At the MACE-MPA-0 (machine-learned potential) level, a cadmium atom occupying an indium lattice site (Cd_In) in Al4GaIn2P7 (Imm2, No. 44) (1 out of 4) shows a substitution energy E_sub of 0.25 eV.
According to r2SCAN, a neutral lanthanum vacancy (V_La) (5-fold site) in La2Sb (P4/nmm, No. 129) (supercell of 24 atoms, under lanthanum-rich conditions) has an E_f of 2.44 eV.
At the PBEsol level, a neutral germanium vacancy (V_Ge) (next to 1 Si and 3 Sn) in Ge4Si9Sn (R3m, No. 160) (relative to the pure elements, supercell of 42 atoms) shows an E_f of 0.43 eV.
According to HSE06, cotunnite-type CaH2 has a ΔEf of -0.61 eV atom⁻¹. In the lab, CaH2 (Pnma) shows a formation enthalpy of -186.2 kJ/mol (298 K).
At the HSE06 level, the (100) surface of LaSc2Ga2 (I4/mmm) (6.6 Å film) shows a N(E) within ~0.2 eV of EF of 0.946 states/eV per atom.
At the PBEsol level, the (11-20) C2Nb3P2Ti surface (P3m1, No. 156) (slab thickness = 6.5 Å) shows a surface energy σ of 2.80 J/m2.
At the AM05 level, Ge3Ni2RhSc3 (Amm2, No. 38) shows a N(E) within ~0.4 eV of EF of 0.537 states/eV per atom.
At the LDA level, Ag3AsCa3P2 (P-6, No. 174) shows a ΔEf of -0.86 eV atom⁻¹.
At the TM level, a bromine atom occupying an iodine lattice site (Br_I) in AgCu2I4 (I-4, No. 82) (1 out of 20) (remark: doubtful: it includes the strain energy of another functional's geometry) shows a substitution energy E_sub of -0.14 eV.
According to HSE06, the (10-10) surface of AuIn (P63/mmc) (14.9 Å film) (remark: doubtful) has a N(E) within ~0.2 eV of EF of 0.327 states/eV per atom.
According to PBEsol, Gd substituting for La (16-fold site) in La6Al7 (R-3m) (1 in 12) has a lattice parameter a of 5.774 Å, a cell length c of 32.48 Å, an avg. dopant–NN distance (16 neighbors) of 3.357 Å and an atomic volume change ΔΩ/Ω0 of -0.971 %.
According to r2SCAN, P substituting for Se in MgAl2Se4 (I-42m) (1 in 20) has a net spin magnetisation per cell of 1 μB and a largest local magnetic moment (spin contribution) of 0.462 μB.
At the N12 level, a neutral O interstitial in Ba2ScFeO6 (Fm-3m) (40-atom cell) (remark: not the ground state) shows a net spin magnetisation per cell of 12 μB and a largest local magnetic moment (spin contribution) of 2.084 μB.
According to r2SCAN, Hf4In5Sc (P4/mmm, No. 123) has a lattice parameter a of 3.112 Å and a cell length c of 22.13 Å.
At the r²SCAN+rVV10 level, the (100) BrCl2LiMg surface (P2_1/m, No. 11) (slab thickness = 12.5 Å) shows an electron affinity of 1.99 eV.
At the SOGGA11 level, an iron atom occupying a beryllium lattice site (Fe_Be) in beta-BeO (1 out of 16) shows a substitution energy E_sub of 5.42 eV.
According to optB88-vdW, Co2Ni5Pt5 (C2/m, No. 12) has a N(E) within ~0.4 eV of EF of 1.334 states/eV per atom, an electron spin polarization in an energy window around EF of -41.20 % and a largest local magnetic moment (spin contribution) of 1.824 μB.
According to HSE06, N7Nb5Ta2 (P-6m2, No. 187) has a calculated energy gap between occupied and unoccupied states of 0.000 eV.
According to r²SCAN+rVV10, a neutral lutetium vacancy (V_Lu) in AgCl6Cs2Lu (Fm-3m, No. 225) (relative to the pure elements, supercell of 40 atoms) (remark: doubtful: it includes the strain energy of another functional's geometry) has an E_f of 10.26 eV.
At the HSE06 level, a neutral tellurium vacancy (V_Te) (site 5 of 6) in CdTe6Zn5 (P3m1, No. 156) (supercell of 36 atoms) shows a calculated width of the largest electronic gap close to EF of 1.893 eV and a calculated energy gap between occupied and unoccupied states of 1.893 eV.
At the PBEsol level, Cu2Ga2Te3S (C2) shows a volume per atom of 24.4 Å^3/atom.
According to PET-OMat-S (machine-learned potential), the (10-10) surface of Ca2Zn3Al (P63/mmc) (4.8 Å film) has a surface energy σ of 0.61 J/m2.
According to PBEsol, imiterite (Ag2HgS2) (P2_1/c, No. 14) has a volume per atom of 19.7 Å^3/atom. In experiments on it, the volume is 20.34 Å³/atom (diffraction).
At the HSE06 level, an indium atom occupying a silicon lattice site (In_Si) in AlCaFO4Si (C2/c, No. 15) (1 out of 4) shows a lattice parameter a of 6.597 Å, a unit-cell parameter b of 8.663 Å, a cell length c of 7.151 Å, an avg. dopant–NN distance (4 neighbors) of 2.002 Å and an atomic volume change ΔΩ/Ω0 of 5.317 %.